First-principles data

When Rh2TiSn (I4/mmm) is calculated with r²SCAN, the volume is 15.5 A^3/atom. We ran revPBE on CsCl-type TlBr and found that its volume is 36.0 A^3/atom. Experimentally, it has a volume of 31.52 Å³/atom (diffraction). We ran r2SCAN0 on SnGa4Se7 (Pc, No. 7) and found that its volume is 26.8 A^3/atom. Experimentally, it has a volume of 26.25 Å³/atom (293 K, diffraction). When Pd3P2S8 (P-3m1, No. 164) is calculated with r2SCAN+rVV10, the volume is 22.9 A^3/atom. Experiment gives it a volume of 22.54 Å³/atom (diffraction). When InBr3 (C2/m, No. 12) is calculated with PBEsol, the volume is 32.6 A^3/atom. As measured, it has a volume of 30.33 Å³/atom (diffraction). We ran PBE+D3 on Ni4B3 (Pnma, No. 62) and found that its volume is 8.2 A^3/atom. In experiments on it, the volume is 8.36 Å³/atom (diffraction). When face-centered cubic Ag is calculated with vdW-DF-cx, the volume is 16.8 A^3/atom. In experiments on it, the volume is 17.05 Å³/atom (293 K, diffraction). We ran SCAN on K2CuIn3Se6 (C2/c) and found that its volume is 29.2 A^3/atom. Measurements on K2CuIn3Se6 (C2/c) find a volume of 28.88 Å³/atom (293 K, diffraction).